Computed values

| crystal | space group | measured | theory | remark | energy of formation [eV/atom] |
|---|---|---|---|---|---|
| delafossite AgInO2 | R-3m | - | HSE06 | - | -1.07 |
| Nb2SnC MAX phase | P63/mmc | - | MS2 | - | -0.47 |
| DyCuGe | P6₃mc, no. 186 | - | revPBE | - | -0.67 |
| PbCu₂O₂ | C2/c, no. 15 | - | rev-vdW-DF2 | - | -0.78 |
| 1:2 ordered perovskite barium magnesium tantalate | - | - | r2SCAN+D3 | - | -3.36 |
| TmNi2B2C | I4/mmm | - | BLYP | - | -0.51 |
| Heusler Pd2ZrAl | Fm-3m | - | PBEsol | - | -0.82 |
| type-II clathrate Na₃Si₁₇ | - | - | r2SCAN | - | 0.00 |
| arsenic triiodide | R3̄, no. 148 | formation enthalpy -14 kcal/mol | PET-MAD (a learned potential that was trained on r2SCAN), at its own relaxed structure and not DFT's | - | -0.21 |
| CaMg₂Bi₂ | P3̄m1, no. 164 | - | revTPSS | - | -0.57 |
| thallium gallium telluride | I4/mcm, no. 140 | - | PBE+D3 | - | -0.35 |
| spinel CdCr2S4 | Fd-3m | - | rVV10 | - | -0.75 |
| KCu₃S₂ | C2/m, no. 12 | - | vdW-DF2 | it relaxed far from the starting structure | -0.57 |
| elpasolite cesium silver indium chloride | - | - | vdW-DF-cx | - | -1.56 |
| ZnCr2O4 | Fd-3m | formation enthalpy -1554 kJ/mol (298 K) | rev-vdW-DF2 | - | -2.01 |
| B2 ScPd | - | formation enthalpy -179 kJ/mol, or -0.926 eV/atom | revPBE | - | -0.88 |
| Mn5Si3O12 | Ia-3d | - | PBE | - | -1.99 |
| Sr₂Bi₂O₅ | Pnma, no. 62 | - | rev-vdW-DF2 | - | -2.10 |
| CoPS3 | C2/m | - | HSEsol | - | -0.52 |
| AlB2-type erbium disilicide | - | - | BEEF-vdW, with its ensemble's spread | - | -0.45 |
| CaZn2N2 | P-3m1 | - | r2SCAN | - | -0.53 |
| potassium cyanide | Pmmn, no. 59 | KCN (Fm-3m): formation enthalpy -113 kJ/mol (298 K) | PBEsol | - | -0.22 |
| Cs₂Hg₃I₈ | Cm, no. 8 | - | BLYP | it relaxed far from the starting structure | -0.69 |
| Cr5B3 | I4/mcm | formation enthalpy -248.9 kJ/mol (tetragonal, 298 K) | HSEsol | - | 0.03 |